r²SCAN gives PdIr3 (No. 59) an atomic volume of 14 Å³/atom.

SCAN+rVV10 predicts that VMo2Si3C6 (P3m1) (remark: doubtful: the cell isn't fully relaxed) has an atomic volume of 11 Å³/atom.

r²SCAN gives BaCaN4 (C2) an atomic volume of 16 Å³/atom.

r²SCAN predicts that In4ZnP4Se (No. 160) has an atomic volume of 25 Å³/atom.

GGA-PBEsol predicts that Pb2ReMnNd2 (No. 115) has an atomic volume of 24 Å³/atom.

AM05 predicts that Co2YSi2 (No. 139) has an atomic volume of 14 Å³/atom.

r²SCAN predicts that YLaBa8O10 (No. 75) has an atomic volume of 20 Å³/atom.

PBEsol+SOC gives Ge2CdBi2 (No. 139) an atomic volume of 25 Å³/atom.

GGA-PBEsol predicts that TiCa2O4 (No. 91) has an atomic volume of 13 Å³/atom.

r²SCAN gives Sn3HfO8 (No. 12) an atomic volume of 12 Å³/atom.

GGA-PBEsol gives Mo2Co4TiTa (No. 115) an atomic volume of 13 Å³/atom.

r²SCAN+SOC gives ordered InP0.5Sb0.5 (No. 115) (at 6 GPa) an atomic volume of 22 Å³/atom.

rVV10 predicts that C7H7BrN2S (No. 2) (at 3 GPa) has an atomic volume of 10 Å³/atom. In experiments on C7H7BrN2S (P-1) at ambient pressure, the volume is 11.90 Å³/atom (100 K, diffraction).

r²SCAN predicts that Zn3Mg3Se5Te (No. 156) has an atomic volume of 25 Å³/atom.

rev-vdW-DF2 gives Pt3NiO8 (No. 164) (+0.75% biaxial strain parallel to (0001)) an atomic volume of 11 Å³/atom.

GGA-PBEsol gives In4Sc5Ge (No. 123) (+1.5% biaxial strain parallel to (110)) an atomic volume of 21 Å³/atom.

r²SCAN+SOC predicts that Bi2AlSr (No. 123) has an atomic volume of 30 Å³/atom.

GFN1-xTB (tight binding) gives GaAl3NPAs2 (No. 8) an atomic volume of 19 Å³/atom.

r²SCAN+rVV10 predicts that AuPt2Ni2Sc (No. 44) (+0.8% biaxial strain parallel to (001)) has an atomic volume of 15 Å³/atom.

GGA-PBEsol gives Ni5Ti (No. 65) (-1.5% biaxial strain parallel to (001)) an atomic volume of 11 Å³/atom.

r²SCAN+D3(BJ) gives VHf2S4Te2 (No. 8) an atomic volume of 25 Å³/atom.

r²SCAN predicts that Cu2ZnSnS4 (P-42c) has an atomic volume of 20 Å³/atom. In the lab, Cu2ZnSnS4 (I-4) shows a volume of 20.02 Å³/atom (293 K, diffraction).

rVV10 gives carbon diselenide (No. 136) an atomic volume of 29 Å³/atom.

SevenNet-l3i5 (machine-learned potential) predicts that lithium oxide (No. 141) has an atomic volume of 9 Å³/atom. In experiments on Li2O (Fm-3m), the volume is 8.22 Å³/atom (diffraction).